DFT results

At the r2SCAN+D3(BJ) level, CdSSe4 (Pmn2_1) (-1.6% strain applied along the [100] axis) shows a harmonic mean of the directional hole effective masses of 0.535 mₑ, an elastic strain energy of 1.374 meV atom⁻¹ and a uniaxial stress (+ tensile, − compressive) of -0.804 GPa.

According to PBE+U, CrV2Ca2O8 (C2/m) has a net magnetic moment μ of 0.31 Bohr magnetons per atom.

According to PBE+U, Hf2ZrSiO8 (P2) (on the lattice of Hf2ZrTiO8) (remark: doubtful) has a harmonic mean of the directional hole effective masses of 4.059 mₑ.

According to PBE+D4, In3CaNaP4 (P-43m) has an elastic constant C44 of 17.26 GPa, a ν_H of 0.342, a longitudinal sound velocity v_l (polycrystalline) of 4.488 km/s, a polycrystalline transverse sound velocity of 2.198 km/s and a Debye temperature from elastic constants of 246.9 K.

According to DFT (PBE), V3La2K2O10 (I4/mmm) has a calculated band gap of 0.00 eV.

At the DFT (r2SCAN) level, MoNb3N4 (Pmm2) shows a near-Fermi-level density of states (DOS, window half-width ≈ 0.2 eV) of 0.256 states/eV per atom.

According to DFT (r2SCAN), α-Sr3P2O8 (R-3m) (+2% strain applied along the [11-20] axis) has a harmonic mean of the directional hole effective masses of 2.131 mₑ, an elastic strain energy of 1.714 meV atom⁻¹ and a uniaxial stress (+ tensile, − compressive) of 2.276 GPa.

According to PBE+U, MnCo4SbO8 (C2/m) has a net magnetic moment μ of 0.29 Bohr magnetons per atom.

According to HSE06@PBE, ZrS2 (P2_1/c) (+1.5% strain applied along the [001] axis) has a calculated band gap of 1.56 eV. In the lab, unstrained ZrS2 (P-3m1) shows a band gap of 1.82 eV.

At the PBE+D3(BJ) level, WS2 (P6_3/mmc) (+1% (0001) biaxial strain) shows a lowest optical-branch frequency at the BZ center (negative for an imaginary mode) of 29.56 1/cm, an orientationally averaged electronic relative permittivity ε_r,∞ of 11.71 and an orientationally averaged refractive index in the long-wavelength limit of 3.422. In the lab, unstrained WS2 (3R, R3m) shows an electronic permittivity of 19 (in the basal plane, 298 K, derived from reflectance at 0.83 um). In the lab, unstrained WS2 (P63/mmc) shows a refractive index of 3.75 (at 1550 nm, in the basal plane, spectroscopic ellipsometry).

At the DFT (PBEsol) level, BiCu4LiO4 (C2) (-1.5% (001) biaxial strain) shows a calculated band gap of 0.82 eV.

At the DFT (PBE) level, ZnCdMg2Te4 (R3m) shows a formation enthalpy of -0.66 eV atom⁻¹.

At the DFT (PBEsol) level, monoclinic InGaO3 (C2/m) (+1.5% biaxial strain in the (001) plane) (remark: doubtful) shows a harmonic mean of the directional hole effective masses of 1.886 mₑ.

According to DFT (r2SCAN), Al3NiSr2O8 (P2_1) has a net magnetic moment μ of 0.21 Bohr magnetons per atom.

According to DFT (PBE), Ti8CN3 (C222) (+1.2% biaxial strain in the (001) plane) has a calculated band gap of 0.00 eV.

According to PW91, Pb3Y (Pm-3m) has a bulk modulus B_0 of 50 GPa.

At the EAM (force field) level, CuMg2 (P6_222) (uniaxially strained by +2% along [1-100], zero transverse strain) (remark: doubtful: it relaxed to a cell whose proportions differ from the given one's by over 8%) shows an elastic strain energy of 1.589 meV atom⁻¹ and a uniaxial stress (+ tensile, − compressive) of 1.258 GPa.

According to DFT (PBEsol), SnHfSr2O6 (P4/mmm) has a lattice constant a of 4.096 Å, a lattice parameter c of 8.130 Å, a crystallographic density D_x of 6.919 g cm⁻³ and a nearest-neighbor distance averaged over all atoms of 2.201 Å.

At the PBE+U level, FeNaKF4 (I4mm) shows a net magnetic moment μ of 0.00 Bohr magnetons per atom.

According to RPBE, Ti8C5 (R-3m) (-2.4% biaxial strain in the (0001) plane) has a near-Fermi-level density of states (DOS, window half-width ≈ 0.4 eV) of 0.508 states/eV per atom.

According to DFT (PBEsol), CuAlTi2 (P4/mmm) (same cell size and shape as Ti2CoCu) has a nearest-neighbor distance averaged over all atoms of 2.562 Å and a ⟨d_NN⟩ (Al site, 8-fold coordination) of 2.641 Å.

According to DFT (PBE), Heusler MnCo2Si (Fm-3m) has an elastic constant C12 of 171.8 GPa, an elastic constant C44 of 144.4 GPa, a largest local magnetic moment (spin contribution) of 2.986 μB, a ν_H of 0.286, a longitudinal sound velocity v_l (polycrystalline) of 6.995 km/s and a polycrystalline transverse sound velocity of 3.827 km/s. As measured, it has an ordered moment of 3.57 μB (Heusler, for Mn).

At the DFT (r2SCAN) level, WMnO4 (P2/c) shows a net magnetic moment μ of 0.00 Bohr magnetons per atom.

According to hybrid DFT (HSE06), CsAlSiO4 (P1) (remark: doubtful: it includes the strain energy of another functional's geometry) has a configurational energy (Pna21 ordering taken as zero) of 61.47 meV atom⁻¹.